First-principles data

Sr<sub>3</sub>HfZr<sub>2</sub>O<sub>9</sub> (space group P4/mmm) by MACE-MPA-0 (machine-learned potential) => softest optical mode frequency at q = 0 (negative if unstable) -71.35 cm^-1
Sr2TiSnO6 (space group I4/m), -1.6% uniaxial strain along [100] by rigid-ion Morse (force field) (remark: doubtful: this method may have relaxed the cell to another structure than the given one) => softest optical mode frequency at q = 0 (negative if unstable) 42.57 cm^-1
Ag<sub>2</sub>PbGeS<sub>4</sub> (space group Aem2) by PBE (remark: doubtful: it includes the strain energy of another functional's geometry) => formation energy from the elements -0.19 eV per atom; vs measured: Ag2PbGeS4 (phase not stated): formation enthalpy = -303.6 kJ/mol (298 K, saturated solid solution based on the compound, extrapolated from 240-290 C, EMF)
CoPtTe<sub>2</sub> (space group P-3m1) by PET-OMat-S (machine-learned potential) => G<sub>H</sub> 25.27 GPa, Hill Young's modulus E<sub>H</sub> 70.13 GPa, elastic stiffness c11 141.1 GPa, elastic stiffness c12 77.57 GPa, elastic stiffness c13 81.17 GPa, elastic stiffness c33 180.6 GPa
KBaTiNbO<sub>6</sub> (space group F-43m) by PBEsol => average electron effective mass 0.47 mₑ
SnSe<sub>2</sub>, sheet by PBE0@PBE => computed lowest direct bandgap 2.488 eV
PbBr<sub>2</sub> (space group Cmce) by rSCAN => computed lowest direct bandgap 2.906 eV; vs measured: PbBr2 (Pnma): optical gap = 3.97 eV (8 K, polarized reflectance)
ScAl<sub>3</sub>N<sub>4</sub> (space group P3m1) by PBEsol => formation energy from the elements -1.51 eV per atom
TaVN<sub>2</sub> (space group P-6m2) by PET-OMAD-S (machine-learned potential) => atomic volume 9.6 A^3/atom
KSbO3 (space group R-3), on the lattice of AgSbO3 by PBE0@PBE => computed lowest direct bandgap 5.577 eV
Ni3Cu3Sn2 (space group Amm2), -2.4% biaxial strain in the (100) plane by MACE-MPA-0 (machine-learned potential) => strain energy E<sub>s</sub> 11.39 meV per atom, mean in-plane stress σ<sub>∥</sub> (positive = tensile) -5.902 GPa
Pb<sub>2</sub>ZrTiO<sub>6</sub> (space group P4/mmm) by PBEsol => atomic volume 13.2 A^3/atom
vacancy-ordered double perovskite Cs2TeCl6 (space group Fm-3m), at 3 GPa by LDA => average high-frequency dielectric constant 4.093
Ba<sub>2</sub>ZrSnO<sub>6</sub> (space group P4/mmm), under 4 GPa by rigid-ion Morse (force field) => atomic volume 14.1 A^3/atom
LaMnZn<sub>2</sub> (space group P4/mmm), -2.25% (001) biaxial strain, out-of-plane dimension fixed by PBE => electronic DOS in a window of about ±0.2 eV centered on the Fermi energy 0.725 states/eV per atom, average Fermi velocity 3.932 10⁵ m/s, spin polarization near E<sub>F</sub> -6.78 %, highest spin moment of any atom 3.229 Bohr magnetons
Hf<sub>5</sub>O<sub>4</sub>N (space group R-3m), in the unit cell of Hf<sub>5</sub>C<sub>4</sub>N by PBEsol => electronic DOS in a window of about ±0.2 eV centered on the Fermi energy 0.444 states/eV per atom
CuAl<sub>2</sub> (space group I4/mmm), +1.2% biaxial strain parallel to (001) by PBEsol => atomic volume 14.5 A^3/atom; vs measured: unstrained CuAl2 (I4/mcm): volume = 14.96 Å³/atom (diffraction)
ZrGeO<sub>4</sub> (space group Pmn2<sub>1</sub>) by PBEsol => volumetric mass density 5.689 g/cm3, mean nearest-neighbour (NN) spacing 1.943 angstrom, length of lattice vector a 3.094 angstrom, lattice parameter b 9.316 angstrom, c 4.615 angstrom, ⟨d<sub>NN</sub>⟩ (Zr site, 6-fold coordination) 2.077 angstrom
Ti2CO2 (space group I-4m2), at 2 GPa by MACE-MPA-0 (machine-learned potential) => softest optical mode frequency at q = 0 (negative if unstable) 143.9 cm^-1
TiMoN<sub>2</sub> (space group P-6m2) by optB88-vdW => atomic volume 11.6 A^3/atom
Cd<sub>3</sub>MgCu<sub>2</sub>O<sub>6</sub> (space group P31m) by PBEsol => computed band-gap energy 0.00 eV
Ag<sub>2</sub>CuTi (space group P4/mmm), under 16 GPa by PBEsol => length of lattice vector a 3.758 angstrom, c 4.009 angstrom, volumetric mass density 9.595 g/cm3, mean nearest-neighbour (NN) spacing 2.657 angstrom, ⟨d<sub>NN</sub>⟩ (Ti site, 12-fold coordination) 2.717 angstrom
In<sub>2</sub>GaAlO<sub>6</sub> (space group Cm) by SevenNet-l3i5 (machine-learned potential) => softest optical mode frequency at q = 0 (negative if unstable) 67.96 cm^-1
Ti2SO (space group Imm2), +2% uniaxial strain along [100], other dimensions held by PBEsol => mean nearest-neighbour (NN) spacing 2.257 angstrom, shortest O–neighbor distance in the first coordination shell 2.222 angstrom, longest O bond length in the first coordination shell 2.222 angstrom
K3As5O9 (space group P31m) by PBEsol => formation energy from the elements -1.47 eV per atom
6H-SiC (space group P63mc) by PBE => formation energy from the elements -0.27 eV per atom; vs measured: formation enthalpy = -65.2 kJ/mol (6H, 298 K)
HgZn<sub>3</sub>Se<sub>2</sub>Te<sub>2</sub> (space group P3m1), -1.5% biaxial strain parallel to (0001) by PBEsol+D3(BJ) => strain energy E<sub>s</sub> 3.321 meV per atom, mean in-plane stress σ<sub>∥</sub> (positive = tensile) -1.385 GPa
MnCrO2 (space group I41/amd) by PBE => computed band-gap energy 0.00 eV
TaSbO<sub>5</sub> (space group Amm2) by SevenNet-l3i5 (machine-learned potential) => ΔE vs. Cmcm order 31.46 meV per atom
Ga<sub>2</sub>Ru (space group P4/mmm) by SevenNet-l3i5 (machine-learned potential) => elastic stiffness c44 39.57 GPa, Poisson's ratio ν<sub>H</sub> in the Hill approximation 0.349, longitudinal wave velocity of the polycrystalline aggregate 4.960 km/s, transverse sound velocity v<sub>t</sub> of the polycrystalline aggregate 2.390 km/s, θ<sub>D</sub>^el 310.6 K; vs measured: Ga2Ru (orthorhombic TiSi2 type, Fddd): Debye temperature = 450 K (ceramic, from elastic constants, ultrasonic pulse echo)
B<sub>4</sub>N<sub>3</sub>P (space group Cm) by PET-OMat-S (machine-learned potential) => θ<sub>D</sub>^el 1434 K
Mg<sub>4</sub>SSe<sub>3</sub> (space group P-6m2) by r2SCAN => volumetric mass density 3.202 g/cm3, mean nearest-neighbour (NN) spacing 2.572 angstrom, length of lattice vector a 4.454 angstrom, c 11.05 angstrom, ⟨d<sub>NN</sub>⟩ (Mg site, 5-fold coordination) 2.649 angstrom